First-principles data

[HSE06] Li-Hf-Pt-In compound LiHfPtIn (space group F-43m): frequency of the lowest Γ-point optical mode (negative values denote imaginary frequencies) = 138.9 cm-1
[r2SCAN] ordered Mg0.5Zn0.5Se (space group P-4m2), (1,1) superlattice: volume = 24.4 Å3/atom
[PBEsol] AlNb2Mo3 (space group Cmmm): K0 = 213 GPa
[r2SCAN] Mg2AgInS4 (space group I-42m): frequency of the lowest Γ-point optical mode (negative values denote imaginary frequencies) = 57.79 cm-1, mean clamped-ion dielectric constant = 4.823, n∞ (orientational average) = 2.196, extraordinary minus ordinary refractive index = -0.031
[r2SCAN] zirconium titanium silicide ZrTiSi (space group I4/mmm), +2.4% (001) biaxial strain, out-of-plane dimension fixed: frequency of the lowest Γ-point optical mode (negative values denote imaginary frequencies) = 133.4 cm-1
[r2SCAN] lanthanum yttrium indium sulfide LaY3In4S12 (space group Pm): theoretical band gap = 2.05 eV
[r2SCAN] strontium lanthanum silver selenide SrLaAgSe3 (space group Cmcm): average electron effective mass = 0.94 m_0
[optB88-vdW] Sc-Cd-Ga compound Sc2CdGa3 (space group P3m1): volume = 19.2 Å3/atom
[HSE06] ordered SnSi1.5Ge0.5C2 (space group P3m1): volume = 14.4 Å3/atom
[r2SCAN] TaNb3AsN3 (space group Pmm2): ΔHf = -0.91 eV atom⁻¹
[WC] LaYO3 (space group R-3): theoretical band gap = 3.91 eV
[r2SCAN] NaNCO (space group R3m), pressure: 2.5 GPa: volume change = -7.172 %
[PBEsol] In5N2PAs2 (space group R3m), +1.6% equibiaxial strain in (0001): volume = 22.5 Å3/atom
[r2SCAN] Rb2KBP2 (space group I4/mmm): average electron effective mass = 0.49 m_0
[PBEsol] velikite (SnHgCu2S4), uniaxial strain ε = -1% along [110] (remark: without LO-TO splitting): highest optical phonon frequency at Γ = 339 cm-1
[PET-OMAD-S (machine-learned potential)] magnesium tin telluride Mg3Sn2Te5 (space group C2/m): ΔHf = -0.60 eV atom⁻¹
[MACE-MPA-0 (machine-learned potential)] magnesium lutetium oxide MgLu3O (space group Pm-3m): polycrystalline longitudinal sound velocity = 3.866 km s⁻¹, transverse elastic wave velocity in the polycrystal = 2.067 km s⁻¹, Debye temperature (elastic) = 247.2 K
[PET-OMat-S (machine-learned potential)] W5Al (space group P4/mmm): K0 = 252 GPa
[HSE06] Ba2BiTaO6 (space group R-3) (remark: doubtful: the cells may differ in a second way, such as a distortion that only some of them made, so their differences needn't come from the stated change): theoretical minimum direct energy gap = 3.645 eV; vs experiment: Ba2BiTaO6 (R-3): band gap 3.2 eV (film, 40 nm, optical absorption)
[r2SCAN] Fe2Rh (space group Fd-3m): magnetization M = 2.16 μB per atom
[HSE06+D3(BJ)] AsF4 (space group P1), pressure: 6 GPa (remark: without LO-TO splitting): highest optical phonon frequency at Γ = 787 cm-1
[HSE06] Sc-Ru-Ir compound Sc2Ru3Ir (space group R-3m), using the Sc2Fe3Ir cell parameters: frequency of the lowest Γ-point optical mode (negative values denote imaginary frequencies) = -26.55 cm-1
[r2SCAN] Cd2SiO4 (space group I-42m): frequency of the lowest Γ-point optical mode (negative values denote imaginary frequencies) = 94.38 cm-1, mean clamped-ion dielectric constant = 3.132, n∞ (orientational average) = 1.770, extraordinary minus ordinary refractive index = -0.041; vs experiment: Cd2SiO4 (Fddd): size of the birefringence 0.014 (at 589 nm)
[SG4] ordered Cs0.4Li0.6At (space group C2/m), +3.6% (100) biaxial strain, out-of-plane dimension fixed: theoretical band gap = 2.79 eV
[MACE-MPA-0 (machine-learned potential)] AlTi4O2S (space group P-6m2) (remark: doubtful: it relaxed to a cell whose proportions differ from the given one's by over 8%): frequency of the lowest Γ-point optical mode (negative values denote imaginary frequencies) = 103.1 cm-1
[PBEsol] silver thallium iodide AgTlI2 (space group I4/mcm) (remark: without LO-TO splitting): highest optical phonon frequency at Γ = 137 cm-1
[PBEsol] In4AlAsSb4 (space group R3m): ΔHf = -0.09 eV atom⁻¹
[PET-OMAD-S (machine-learned potential)] TiWSiGe3 (space group Amm2): frequency of the lowest Γ-point optical mode (negative values denote imaginary frequencies) = 129.0 cm-1
[r²SCAN+D3(BJ)] SNF (space group P-421c), pressure: 4 GPa: volume = 12.4 Å3/atom
[PET-OMAD-S (machine-learned potential)] Nb3TaCN (space group Imm2): frequency of the lowest Γ-point optical mode (negative values denote imaginary frequencies) = 132.1 cm-1
[PET-OMAD-S (machine-learned potential)] Ca-Cu-Ga compound CaCu2Ga3 (space group P6/mmm) (remark: without LO-TO splitting): highest optical phonon frequency at Γ = 247 cm-1
[HSE06] Nb-Au-Li compound NbAuLi (space group Cmme), pressure: 12 GPa (remark: without LO-TO splitting): highest optical phonon frequency at Γ = 502 cm-1